Calculations on monoclinic Rb₂AuCuSe₂ (space group C2/m) with r2SCAN meta-GGA yield a volume of 34.3 Å³/atom.
With DFT (PBEsol), we obtain for B2PSb (space group I-42d) a shear modulus (Hill average) of 118.5 GPa, a Young's modulus (Hill average) of 275.1 GPa, an elastic constant C11 of 261.6 GPa, an elastic constant C12 of 69.00 GPa and an elastic constant C13 of 76.33 GPa.
With DFT-LDA, we obtain for orthorhombic ordered In₀.₅Ga₀.₅S (space group Pmn2₁) a transverse speed of sound in a polycrystal of 2.366 km/s and an elastic Debye temperature of 286.1 K.
With SevenNet-l3i5+D3(BJ) (machine-learned potential), we obtain for LiNbOsSn (space group F-43m) a volume of 15.9 Å³/atom.
Calculations on Ti2SiSn (space group I-4m2) with optPBE-vdW yield a volume of 17.3 Å³/atom.
Calculations on TaMo4VC3 (space group P3m1) with DFT (PBEsol) yield a formation energy of -0.31 eV/atom.
With mBEEF, we obtain for trigonal InPt₂Te₃ (space group P-3m1) a volume of 23.4 Å³/atom.
Calculations on cubic V₂MoRh (space group Fm-3m) with PET-OMat-S (machine-learned potential) yield a lowest optical phonon at the zone centre (negative if imaginary) of 164.8 cm⁻¹.
With HSE06 hybrid DFT, we obtain for TlP (space group I4/m) (at 1 GPa) a computed band gap of 0.00 eV.
Calculations on trigonal VTi₂SiC₄ (space group P3m1) (-1.5% uniaxial strain along [11-20], other dimensions held) with vdW-DF-cx yield a density of states within about 0.2 eV of the Fermi level of 0.344 states/eV per atom.
With DFT (PBEsol), we obtain for Sr2CuPdAl6 (space group Amm2) a volume of 20.2 Å³/atom.
Calculations on orthorhombic Rb₂PdS₂ (space group Immm) (+0.5% uniaxial strain along [100]) with r2SCAN meta-GGA yield a lattice constant a of 3.671 Å, a lattice constant b of 7.352 Å, a lattice constant c of 9.840 Å, a density of 4.271 g/cm³, a mean distance to the nearest neighbour of 2.789 Å and a shortest distance from S to its first shell of neighbours of 2.394 Å.
With PET-OMat-S (machine-learned potential), we obtain for orthorhombic Ga₂NSb (space group Pmc2₁) (-1.2% uniaxial strain along [100]) an energy relative to the unstrained cell of 0.408 meV/atom and a uniaxial stress, positive in tension of -0.573 GPa.
Measurements on BaSi2 (P6/mmm) find a volume of 26.87 Å³/atom (diffraction). Calculations on hexagonal barium silicide (BaSi₂) (space group P6/mmm) with DFT (PBEsol) yield a volume of 24.1 Å³/atom.
With PET-OMat-S (machine-learned potential), we obtain for MnPt5 (space group Cmmm) (+1% biaxial strain in the (010) plane) (remark: without LO-TO splitting) a highest zone-center phonon frequency of 198 cm-1.
Calculations on rhombohedral Cr₂MoFe (space group R-3m) with DFT (PBEsol) yield a net magnetic moment of 0.00 μB/atom.
Calculations on hexagonal ScTa₃Zr₂ (space group P-62m) with r2SCAN meta-GGA yield a density of states within about 0.2 eV of the Fermi level of 1.220 states/eV per atom, a Drude plasma energy (mean over directions) of 3.598 eV, a Drude plasma energy (in the basal plane) of 3.343 eV, a Drude plasma energy (along c) of 4.059 eV, a resistivity times mean free path, ρλ (mean over directions) of 11.46 10⁻¹⁶ Ω m² and a resistivity times mean free path, ρλ (in the basal plane) of 13.80 10⁻¹⁶ Ω m².
Measurements on KGaO2 (Pbca) find a volume of 15.07 Å³/atom (diffraction). Calculations on KGaO2 (space group P63/mmc) with r2SCAN+D3(BJ)-ATM yield a volume of 11.9 Å³/atom.
Calculations on tetragonal K₂LiScI₆ (space group I4/m) with r2SCAN meta-GGA yield a density of 3.858 g/cm³, a mean distance to the nearest neighbour of 3.052 Å, a lattice constant a of 7.983 Å, a lattice constant c of 12.04 Å and a mean distance from I to its 2 nearest neighbours of 2.947 Å.
Calculations on monoclinic Ti₂TaW₅ (space group C2/m) with EAM (force field) yield a lowest optical phonon at the zone centre (negative if imaginary) of 98.37 cm⁻¹.
With r2SCAN meta-GGA, we obtain for Al4AsTe3 (space group I4/mmm) a volume of 23.2 Å³/atom.
Calculations on hexagonal Fe₆BSiGe (space group P-6) with r2SCAN-L (remark: doubtful: it includes the strain energy of another functional's geometry) yield a formation energy of -0.21 eV/atom.
Calculations on rhombohedral CsK₂InCl₆ (space group R3) (-1% biaxial strain in the (0001) plane) with B3PW91 yield a computed band gap of 5.45 eV.
Measurements on Ta2O5 (orthorhombic) find a formation enthalpy of -2048 kJ/mol. With DFT (PBEsol), we obtain for orthorhombic ditantalum pentoxide (Ta₂O₅) (space group Cmmm) (started as Cmmm) a formation energy of -2.88 eV/atom.
Calculations on trigonal Ti₃TeSe₅ (space group P31m) with rVV10 yield a lowest optical phonon at the zone centre (negative if imaginary) of 91.13 cm⁻¹.
With r2SCAN meta-GGA, we obtain for NbTiSi2 (space group Amm2) a phonon-limited resistivity at 300 K of 27.5 μΩ cm.
With r2SCAN meta-GGA, we obtain for tetragonal TaNbAg (space group P4/nmm) a phonon-limited resistivity at 300 K of 21.3 μΩ cm.
With PET-MAD-S 1.6 (machine-learned potential), we obtain for monoclinic ordered Ge₀.₂₅Si₀.₇₅ (space group Cm) a volume of 20.8 Å³/atom.
Calculations on orthorhombic CsRbLi₂Hg₂Se₄ (space group Cmm2) (on the lattice of CsRbLi2Hg2Te4) with evGW0@PBEsol yield a computed smallest direct gap of 3.478 eV.
When MgSiO3 (Pbca) is measured, the volume is 10.42 Å³/atom (diffraction). With rigid-ion Morse (force field), we obtain for high-pressure clinoenstatite (MgSiO3) (space group C2/c) a volume of 11.0 Å³/atom.
Calculations on K2NaInI4 (space group P2/m) with HSE06 hybrid DFT yield a computed band gap of 3.48 eV.
With PET-OMAD-S (machine-learned potential), we obtain for rhombohedral Na₂SrSnCl₆ (space group R3) a shear modulus (Hill average) of 7.55 GPa, a Young's modulus (Hill average) of 20.34 GPa, an elastic constant C11 of 33.61 GPa, an elastic constant C12 of 19.43 GPa, an elastic constant C13 of 17.73 GPa and an elastic constant C33 of 25.38 GPa.